Computed values

Compound & Symmetry & observed & Theory & Volume [Å³/atom] \\
\hline
BeSrO$_{2}$ & No. 122 & - & r2SCAN & 11.2 \\
TiCs$_{2}$O$_{3}$ & No. 63 & - & HSEsol & 22.6 \\
Mn2SiO4 & Fddd & Mn2SiO4 (Pnma): volume = 11.62 Å³/atom (diffraction) & r2SCAN+U & 11.3 \\
ReCrLa$_{2}$N$_{6}$ & No. 225 & - & PBEsol & 11.5 \\